Calculated properties

r²SCAN gives cubic double perovskite Ba2LuOsO6 a per-atom electron population of the occupied Ba(5p) states of 5.9, an occupied Ba 5p band center relative to the valence band maximum of -12.11 eV, a per-atom electron population of the occupied Lu(5d) states of 1.3, an occupied Lu 5d band center relative to the valence band maximum of -3.98 eV, a per-atom electron population of the occupied Lu(4f) states of 14 and an occupied Lu 4f band center relative to the valence band maximum of -3.06 eV.
r²SCAN predicts that orthorhombic Sc3Pd4In4 (Immm, #71) has an imaginary part of the interband dielectric function at 3 eV of 12 and an imaginary part of the interband dielectric function at 5 eV of 7.2.
r²SCAN gives trigonal SrCa2N2 (P-3m1, #164) an E_hull of 37 meV per atom, a cohesion energy of 3.93 eV/atom and a mass density of 3.52 g/cc.
r2SCAN+rVV10 gives monoclinic BiZr2Se6 (C2/m, #12) a reflectivity (450 nm) of 37 %, a reflectivity (550 nm) of 37 %, a reflectivity (633 nm) of 40 % and a reflectivity (650 nm) of 39 %.
r²SCAN gives orthorhombic YSc2Ag (Pnma, #62) a zz component of the Y electric-field-gradient tensor in its principal axis system of -3.60 ×10²¹ V/m², an EFG asymmetry parameter η at the Y site of 0.58, a zz component of the Sc electric-field-gradient tensor in its principal axis system of 2.09 ×10²¹ V/m², an EFG asymmetry parameter η at the Sc site of 0.55, an absolute value of the nuclear quadrupole coupling constant of scandium of 11.1 MHz and a highest Sc NQR frequency of 2.31 MHz.
r²SCAN gives hexagonal Zr3C2Sb (P63/mmc, #194) (remark: metallic, and in good metals electrons carry most of the heat) a B/G of 1.87, a longitudinal sound velocity of 6.24 km s⁻¹, a S-wave velocity VS of 3.49 km s⁻¹, an average speed of sound of 3.88 km s⁻¹, a ΘD of 455 K and a κ_min of 1.1 W m⁻¹ K⁻¹.
r²SCAN gives orthorhombic Ca2MnAlS5 (Cmc21, #36) a ΔEf of -1.64 eV/atom.
r²SCAN gives tetragonal Ca2CuAu4Ga3 (P-4m2, #115) an imaginary part of the interband dielectric function at 0.5 eV of 67, an imaginary part of the interband dielectric function at 0.75 eV of 38, an imaginary part of the interband dielectric function at 1 eV of 30, an imaginary part of the interband dielectric function at 1.25 eV of 26, an imaginary part of the interband dielectric function at 1.5 eV of 23 and an imaginary part of the interband dielectric function at 2 eV of 13.
r²SCAN predicts that BaCu2HfS4 (I222) has a mean atomic volume of 24.1 Å3/atom.
r2SCAN+rVV10 gives SiBiP (Cc) a real relative permittivity (n² − k²) at 633 nm of 9.9 and an ε″(633 nm) of 4.3.
r²SCAN predicts that hexagonal Ag4Zn3 (P6/mmm, #191) has an imaginary part of the interband dielectric function at 0.5 eV of 43, an imaginary part of the interband dielectric function at 0.75 eV of 17, an imaginary part of the interband dielectric function at 1 eV of 14, an imaginary part of the interband dielectric function at 1.25 eV of 15, an imaginary part of the interband dielectric function at 1.5 eV of 14 and an imaginary part of the interband dielectric function at 2 eV of 20.
r²SCAN gives hexagonal CaNiAl9 (P63/mmc, #194) an imaginary part of the interband dielectric function at 3 eV of 17 and an imaginary part of the interband dielectric function at 5 eV of 4.1.
r2SCAN+rVV10 shifted to the HSE06 gap gives triclinic PdC10N2H8Cl4 (P-1, #2) a direct-transition absorption onset at α = 1 × 10⁴ cm⁻¹ of 4.09 eV, a calculated blueshift of the absorption onset from the bandgap of 0.50 eV, a direct-transition absorption onset at α = 10 × 10⁴ cm⁻¹ of 4.77 eV, a direct-transition absorption coefficient α(589 nm) of 0.00 per μm and an ideal solar conversion efficiency of a 0.5 micron thick PV cell without phonon-assisted absorption of 0.2 %.
r2SCAN+rVV10 gives triclinic Np2I8Br (P1, #1) a per-atom electron population of the occupied Np(6d) states of 2.3, a per-atom electron population of the occupied Np(5f) states of 4.0, an occupied Np 5f band center relative to the valence band maximum of -1.23 eV, a per-atom electron population of the occupied I(5p) states of 5.1, an occupied I 5p band center relative to the valence band maximum of -1.81 eV and a per-atom electron population of the occupied Br(4p) states of 5.3.
r²SCAN gives monoclinic Y3Cr2N6 (C2/m, #12) a ΔEf of -1.24 eV/atom.
r2SCAN+rVV10 gives rock-salt NaBr (Fm-3m, #225) a B/G of 1.67, a longitudinal sound velocity of 3.62 km s⁻¹, a S-wave velocity VS of 2.09 km s⁻¹, an average speed of sound of 2.32 km s⁻¹, a ΘD of 234 K and a κ_min of 0.50 W m⁻¹ K⁻¹. Experiment gives NaBr (Fm-3m) a longitudinal speed of sound of 3.284 km/s (298 K), a transverse speed of sound of 1.928 km/s (rock salt, 298 K, Hill average of single-crystal elastic constants, ultrasonic pulse) and a Debye temperature of 224 K (calorimetric, from low-temperature T^3 dependence).
r²SCAN gives tetragonal Sr2Au4Al3Sn (P-4m2, #115) a zz component of the Sr electric-field-gradient tensor in its principal axis system of 2.22 ×10²¹ V/m², an EFG asymmetry parameter η at the Sr site of 0.49, an absolute value of the nuclear quadrupole coupling constant of strontium of 16.4 MHz, a highest Sr NQR frequency of 2.67 MHz, a zz component of the Sn electric-field-gradient tensor in its principal axis system of -8.59 ×10²¹ V/m² and an EFG asymmetry parameter η at the Sn site of 0.00.
r²SCAN predicts that orthorhombic CaMg2Ru (Cmcm, #63) has an imaginary part of the interband dielectric function at 0.5 eV of 58, an imaginary part of the interband dielectric function at 0.75 eV of 43, an imaginary part of the interband dielectric function at 1 eV of 28, an imaginary part of the interband dielectric function at 1.25 eV of 28, an imaginary part of the interband dielectric function at 1.5 eV of 22 and an imaginary part of the interband dielectric function at 2 eV of 18.
r²SCAN gives ThPu2N4 (Cmcm) a plasma energy ħω_p of 0.60 eV, an RMS Fermi velocity of 1.43 ×10⁵ m/s, an electrical resistivity times electron MFP of 226 ×10⁻¹⁶ Ω m², a lowest plasma frequency ωp of 0.41 eV, a maximum plasma energy ħω_p of 0.74 eV and a product of bulk resistivity and mean free path (ρ0λ) along the optimal axis of 163 ×10⁻¹⁶ Ω m².
r²SCAN predicts that β-Nb2N has a B0 of 271 GPa.
r2SCAN+U gives triclinic Mn2Fe3Ti(PO4)6 (P1, #1) a mass density of 3.40 g/cc.
HSE06 predicts that monoclinic K2(NH3)H2 (Cm, #8) has a calculated minimum direct energy gap of 4.57 eV and a calculated band gap in the presence of spin-orbit coupling of 4.54 eV.
r²SCAN gives tetragonal La2RhCu3Sb4 (P-4m2, #115) an imaginary part of the interband dielectric function at 3 eV of 12 and an imaginary part of the interband dielectric function at 5 eV of 8.0.
r2SCAN+rVV10 predicts that monoclinic LiSbO2 (P21/c, #14) has an avg. Bader charge (Li) of 0.90 e, an avg. Bader charge (Sb) of 1.83 e and an avg. Bader charge (O) of -1.36 e.